Calculated properties

DFT-PBE predicts that Mo5Ag (space group P2/m) (+2% uniaxial strain along [001]) has an average volume per atom of 16.2 Å^3/atom. DFT-PBEsol gives L12 NiAu3 a density of 17.52 g/cc, an avg. NN distance rNN of 2.792 Å, an a-axis lattice constant of 3.949 Å and a mean distance d_avg of the 12 nearest atoms from the Ni site of 2.792 Å. DFT-PBE predicts that gold(I) chloride (space group P63mc, No. 186) (remark: doubtful: the gap is so narrow that the bands may be crossed or inverted) has a computed direct band gap of 0.138 eV. rSCAN predicts that LiLaAg2 (space group P4/mmm) (+1.6% uniaxial strain along [110]) has a D(E) averaged from about 0.2 eV below to about 0.2 eV above EF of 0.640 states/eV per atom, a Fermi-surface average of vF of 5.302 10⁵ m/s, a total energy per atom referenced to zero strain of 0.392 meV per atom and a uniaxial stress (+ tensile, − compressive) of 0.365 GPa. RPBE predicts that WZ gallium arsenide has a bulk elastic modulus of 54 GPa. In the lab, GaAs (F-43m) shows a bulk modulus of 74.8 GPa (single crystal, 300 K, from single-crystal elastic constants). DFT-r2SCAN predicts that Pd4Al3Si (space group R3, No. 146) has a density of 7.802 g/cc, an avg. NN distance rNN of 2.529 Å, an a-axis lattice constant of 6.891 Å, a unit-cell edge length c of 8.303 Å and a mean distance d_avg of the 13 nearest atoms from the Si site of 2.779 Å. EAM (force field) gives 4H-silver (space group P63/mmc, No. 194) (under biaxial strain of +1.2% in the (0001) plane) an average volume per atom of 17.3 Å^3/atom. Experimentally, unstrained Ag (P63/mmc) has a volume of 18.04 Å³/atom (diffraction). DFT-PBE gives Hf2SeSH4 (space group P4/mmm, No. 123) a density of 5.042 g/cc, an avg. NN distance rNN of 2.105 Å, an a-axis lattice constant of 3.975 Å, a unit-cell edge length c of 19.68 Å and a mean distance d_avg of the 2 nearest atoms from the H site of 1.987 Å. DFT-PBEsol gives beta-dichromium nitride a density of 6.989 g/cc, an avg. NN distance rNN of 1.901 Å, an a-axis lattice constant of 4.721 Å, a unit-cell edge length c of 4.358 Å and a mean distance d_avg of the 3 nearest atoms from the Cr site of 1.912 Å. Experiment gives it a density of 6.51 g/cm³ (hexagonal, theoretical) and a = 4.752, c = 4.429 Å. DFT-PBEsol predicts that Li2HfTa (space group Pmm2, No. 25) has an average volume per atom of 18.4 Å^3/atom. DFT (LDA) predicts that CsCl-type TiRu (uniaxially strained by +3% along [001], zero transverse strain) (remark: without LO-TO splitting) has a maximum zone-center phonon frequency (no LO-TO splitting) of 218 cm^-1. DFT-r2SCAN gives Ru5Rh (space group Pmm2, No. 25) a D(E) averaged from about 0.4 eV below to about 0.4 eV above EF of 0.847 states/eV per atom. PET-OMAD-S+D3(BJ) (machine-learned potential) gives BST50 (space group Amm2, No. 38) (under biaxial strain of +3% in the (001) plane) a total energy per atom referenced to zero strain of 23.31 meV per atom and a mean in-plane stress σ∥ (positive = tensile) of 9.810 GPa. DFT-PBE gives Sr3VP3 (space group Cmce, No. 64) a net spin moment of 0.14 μB/atom. DFT-PBEsol predicts that MgZnO2 (space group R-3m, No. 166) (under biaxial strain of +1.5% in the (0001) plane) has a total energy per atom referenced to zero strain of 4.600 meV per atom and a mean in-plane stress σ∥ (positive = tensile) of 4.930 GPa. HSE06@PBE gives Hf3Ge3N8 (space group R3, No. 146) a computed direct band gap of 2.322 eV. DFT-PBEsol gives Ba2Ag2PBi (space group P-6m2, No. 187) (under biaxial strain of -1.5% in the (11-20) plane) a lattice strain Δd/d0 of the (11-20) planes of 1.095 %. WC predicts that Fe2Cu2InAl (space group P-6m2, No. 187) (under 2.5 GPa pressure) has a net spin moment of 0.72 μB/atom. DFT-PBE gives Fe6GaSn (space group P-6m2, No. 187) (ferromagnetic) a net spin moment of 1.60 μB/atom. PET-OMat-S (machine-learned potential) gives platinum monobismuthide (space group Pm-3m, No. 221) a Hill shear modulus of 13.79 GPa, an aggregate Young's modulus Y (VRH) of 39.68 GPa, a relative energy vs. the P63/mmc polymorph of 228.9 meV per atom, a Voigt-Reuss-Hill Poisson ratio ν_VRH of 0.439, a longitudinal acoustic velocity (polycrystalline average) of 2.866 km/s and a S-wave velocity of the polycrystalline material of 0.947 km/s. DFT-PBEsol predicts that YSc2AlN4 (space group I4/mmm, No. 139) (remark: without LO-TO splitting) has a maximum zone-center phonon frequency (no LO-TO splitting) of 539 cm^-1. DFT-PBEsol gives rhombohedral barium titanate (space group R3m, No. 160) (under biaxial strain of -1% in the (0001) plane) a computed energy gap of 2.51 eV. Experimentally, unstrained BaTiO3 (tetragonal, P4mm) has a band gap of 3.2 eV (approximate). DFT-PBEsol predicts that Sc2AlGaO6 (space group Cm, No. 8) (under 12 GPa pressure) has a me* of 0.65 m0. Tersoff (force field) predicts that 4H-SiC (space group P63mc) (-1% biaxial strain in the (0001) plane) has a total energy per atom referenced to zero strain of 3.920 meV per atom and a mean in-plane stress σ∥ (positive = tensile) of -6.347 GPa. PET-OMAD-S (machine-learned potential) predicts that GaAlNP (space group P3m1, No. 156) (-3% biaxial strain in (10-10), no Poisson relaxation) has a lowest optical-branch frequency at the BZ center (negative for an imaginary mode) of 103.8 cm^-1. DFT (LDA) gives Re2Cr (space group P-3m1, No. 164) (under biaxial strain of +2.4% in the (10-10) plane) an average volume per atom of 13.9 Å^3/atom. DFT-PBEsol gives Cd2SeTe (space group R3m) an average volume per atom of 30.9 Å^3/atom. DFT-PBEsol gives Sc5GaN6 (space group C2/m, No. 12) a Hill shear modulus of 147.7 GPa and an aggregate Young's modulus Y (VRH) of 359.9 GPa. rev-vdW-DF2 predicts that InAl3B2N6 (space group P3m1, No. 156) has an average volume per atom of 9.8 Å^3/atom. DFT-PBEsol gives vacancy-ordered double perovskite cesium hafnium chloride (+3% biaxial strain in (110), no Poisson relaxation) (remark: doubtful) a me* of 1.97 m0. DFT-PBE gives cubic perovskite calcium stannate a density of 5.119 g/cc, an avg. NN distance rNN of 2.200 Å, an a-axis lattice constant of 4.063 Å and a mean distance d_avg of the 12 nearest atoms from the Ca site of 2.873 Å. As measured, it has a = 3.945 Å (diffraction). As measured, CaSnO3 (perovskite type, Pnma) has a density of 5.572 g/cm³ (X-ray cell volume). DFT-PBEsol predicts that NbSi7C8 (space group P3m1, No. 156) (under biaxial strain of -1.5% in the (0001) plane) has a total energy per atom referenced to zero strain of 8.706 meV per atom and a mean in-plane stress σ∥ (positive = tensile) of -8.793 GPa.